Calculated properties

Measurements on KScP2O7 (P21/c) find a volume of 14.15 Å³/atom (293 K, diffraction).
Task: estimate the DFT-r2SCAN result for KScP2O7 (space group P2_1/c, no. 14).
Answer: mean atomic volume 14 A^3/atom

Task: estimate the DFT-r2SCAN result for the (001) face of CuAuSn (space group I4/mmm, no. 139).
Answer: surface formation energy 0.8 J m-2

Q: What does DFT-r2SCAN give for the (130) surface of NaPtPb2 (space group Cmcm)?
A: The work function is 3.6 eV.

Task: estimate the PBEsol+DMFT at 600 K result for Mg2Ru2O7 (space group I4_122, no. 98).
Answer: relative spectral weight of the magnetic ions at the poorer edge of that gap 0.00 %